Computed values

[PBEsol] Al2CuRh (P4/mmm, No. 123): minimum optical phonon frequency ω_min at the Γ point (imaginary modes negative) = 134.6 cm⁻¹
[MEAM (force field)] B1 titanium monocarbide: volume = 10.8 Å^3/atom; vs measured: volume = 10.13 Å³/atom (diffraction)
[PBE] AgAlCuNi (F-43m, No. 216): E_f = -0.12 eV per atom
[PBEsol] AlNZr2 MAX phase: volume = 16.1 Å^3/atom
[PBEsol] OOsSn (Pmn21, No. 31), +2.4% biaxial strain parallel to (001) (remark: doubtful): reciprocal of the direction-averaged inverse hole effective mass = 2.554 m₀
[PBE] Ga2Te2S, sheet: work function Φ = 5.04 eV
[rSCAN] rock salt scandium phosphide: D(E) averaged from about 0.2 eV below to about 0.2 eV above EF = 0.107 states/eV per atom
[PBE] AgLaLi (P-6m2, No. 187): crystal density = 5.640 g/cm³, mean distance to the closest neighbouring atom = 2.950 angstrom, lattice parameter a = 4.769 angstrom, c = 3.793 angstrom, mean bond length between the Li site and its 3 nearest neighbours = 2.753 angstrom
[PBEsol] brookite titania (Pbca, No. 61): volume = 10.7 Å^3/atom; vs measured: volume = 10.72 Å³/atom (diffraction)
[PBE] InSbTe3, nanosheet: calculated electronic band gap = 0.29 eV
[LDA] MoReSe4, nanosheet, cell parameters taken from MoReS4: D(E) averaged from about 0.2 eV below to about 0.2 eV above EF = 0.389 states/eV per atom
[PBE] PbSe3Ti (Amm2, No. 38): volume = 28.1 Å^3/atom
[PBE] hafnium monocarbide (HfC) (P63mc, No. 186) (remark: without LO-TO splitting): highest optical phonon frequency at Γ = 654 cm⁻¹
[LAK] SnSi4C5 (R3m): calculated min. direct gap = 3.197 eV
[PBE] ScAlO3 (R-3) (remark: doubtful): reciprocal of the direction-averaged inverse hole effective mass = 2.004 m₀
[HSEsol] CsCuNa2Te2 (P4mm, No. 99): calculated min. direct gap = 1.337 eV
[PBEsol] CoNi2PtSi4 (Pm, No. 6): volume = 12.6 Å^3/atom
[optB86b-vdW] Br2Ca4NSb (I-4m2, No. 119), at a pressure of 4 GPa: effective mass of electrons = 0.36 m₀
[Tersoff (force field)] ordered Ge0.375Si0.625 (Cmm2, No. 35) (remark: without LO-TO splitting): highest optical phonon frequency at Γ = 515 cm⁻¹
[PBEsol] Ge3NiPt7Si5 (Pm, No. 6), -1.2% biaxial strain parallel to (001): first-shell Pt bond distance (max.) = 3.076 angstrom, relative change in the (001) interplanar spacing = 1.423 %
[PBEsol] AlFeO3 (R32, No. 155), at a pressure of 4 GPa: lattice parameter a = 4.857 angstrom, c = 13.22 angstrom, crystal density = 4.826 g/cm³, mean distance to the closest neighbouring atom = 1.873 angstrom, smallest first-neighbour distance of oxygen = 1.844 angstrom, first-shell O bond distance (max.) = 1.989 angstrom
[PET-MAD-S 1.6 (machine-learned potential)] glaserite K3NaO8S2, at a pressure of 5 GPa: volume = 13.0 Å^3/atom; vs measured: K3NaO8S2 (P-3m1) at ambient pressure: volume = 14.59 Å³/atom (diffraction)
[PBEsol] ordered Zr0.5Ti0.5Si (Cmmm, No. 65): E_f = -0.60 eV per atom
[RPBE] PbZrO3 (Amm2), -3% biaxial strain in the (100) plane: strain energy per atom = 19.60 meV atom⁻¹, avg. in-plane stress (+ = tension) = -7.098 GPa